formula & space group & case & theory & remark & result & lab value \\
\hline
ZrN & Fm-3m & on the lattice of TiN & r2SCAN & - & N(E) within ~0.2 eV of E$_{F}$ 0.251 states/eV per atom; mean magnitude of the group velocity on the Fermi surface 12.55 10⁵ m/s; G$_{VRH}$ 254.0 GPa; Young's modulus (Voigt–Reuss–Hill average) 674.1 GPa; single-crystal elastic constant C11 1452 GPa; single-crystal elastic constant C12 249.5 GPa & unstrained ZrN (NaCl type, Fm-3m): shear modulus = 159 GPa; unstrained ZrN (fcc, Fm-3m): Young's modulus = 510 GPa \\
AgCo & P-3m1 & on the lattice of CoCu & PBE & - & N(E) within ~0.2 eV of E$_{F}$ 0.558 states/eV per atom; mean magnitude of the group velocity on the Fermi surface 4.673 10⁵ m/s; degree of spin polarisation around E$_{F}$ -50.33 %; maximum atom-resolved spin moment 1.576 μB; ħω_p (directional average) 6.718 eV; intraband plasma energy for polarisation parallel to the basal plane 7.096 eV & - \\
CsCl-type MgAu & - & - & MS2 & - & N(E) within ~0.2 eV of E$_{F}$ 0.279 states/eV per atom; mean magnitude of the group velocity on the Fermi surface 13.48 10⁵ m/s & - \\
BiIn & R-3m & - & PBEsol & - & N(E) within ~0.2 eV of E$_{F}$ 0.563 states/eV per atom; ΔE (vs. P4/nmm phase) 67.52 meV atom⁻¹ & - \\
FeVN2Cl2 & P-6m2 & +2% uniaxial strain along [1-100], other dimensions held & rev-vdW-DF2 & - & N(E) within ~0.2 eV of E$_{F}$ 0.456 states/eV per atom; degree of spin polarisation around E$_{F}$ 19.88 %; maximum atom-resolved spin moment 3.411 μB; energy relative to the unstrained structure 3.254 meV atom⁻¹; σ (uniaxial, tension positive) 3.550 GPa & - \\
NiPt & P4/nmm & - & PBE & - & N(E) within ~0.2 eV of E$_{F}$ 1.450 states/eV per atom; mean magnitude of the group velocity on the Fermi surface 2.795 10⁵ m/s; degree of spin polarisation around E$_{F}$ -49.11 %; maximum atom-resolved spin moment 0.729 μB; ħω_p (directional average) 6.303 eV; intraband plasma energy for polarisation parallel to the basal plane 6.663 eV & Ni0.5Pt0.5 (alloy, Fm-3m): ordered moment = 0.28 μB (for Ni, magnetic diffuse neutron scattering) \\
Ti2N & I41/amd & on the lattice of Mo2N & PBEsol & - & N(E) within ~0.2 eV of E$_{F}$ 0.597 states/eV per atom & - \\
ordered Sn$_{0.25}$Ge$_{0.625}$Si$_{0.125}$ & R3m & - & PW91 & doubtful & N(E) within ~0.2 eV of E$_{F}$ 0.060 states/eV per atom & - \\
NbP & P6$_{3}$/mmc & started as wurtzite & PBE & doubtful & N(E) within ~0.2 eV of E$_{F}$ 0.522 states/eV per atom; mean magnitude of the group velocity on the Fermi surface 4.204 10⁵ m/s & - \\
WNbAsP$_{3}$ & Cm & +1.2% biaxial strain in the (001) plane & PBEsol & - & N(E) within ~0.2 eV of E$_{F}$ 0.436 states/eV per atom; energy relative to the unstrained structure 3.969 meV atom⁻¹; average of the two in-plane principal stresses (tension taken as positive) 3.389 GPa & - \\
Al$_{5}$Zn$_{2}$Cu$_{3}$ & Cm & - & PBEsol & - & N(E) within ~0.2 eV of E$_{F}$ 0.269 states/eV per atom & - \\
Sn$_{8}$AuNi & C222 & +3% uniaxial strain along [001] & PBE & - & N(E) within ~0.2 eV of E$_{F}$ 0.428 states/eV per atom; σ (uniaxial, tension positive) 2.395 GPa & - \\
TaSe$_{2}$ & - & sheet, +1.5% uniaxial strain along a shortest lattice vector & PBEsol & - & N(E) within ~0.2 eV of E$_{F}$ 0.786 states/eV per atom; energy relative to the unstrained structure 2.101 meV atom⁻¹; uniaxial membrane stress (negative in compression) 1.300 N/m & - \\
MnYC & P4/nmm & - & r2SCAN & - & N(E) within ~0.2 eV of E$_{F}$ 0.730 states/eV per atom & - \\
CaBGeN & P4/nmm & - & optB88-vdW & - & N(E) within ~0.2 eV of E$_{F}$ 0.142 states/eV per atom & - \\
PbSi$_{4}$C$_{2}$Ge$_{3}$ & R3m & +1.2% biaxial strain in the (0001) plane & GFN1-xTB (tight binding) & - & N(E) within ~0.2 eV of E$_{F}$ 0.213 states/eV per atom & - \\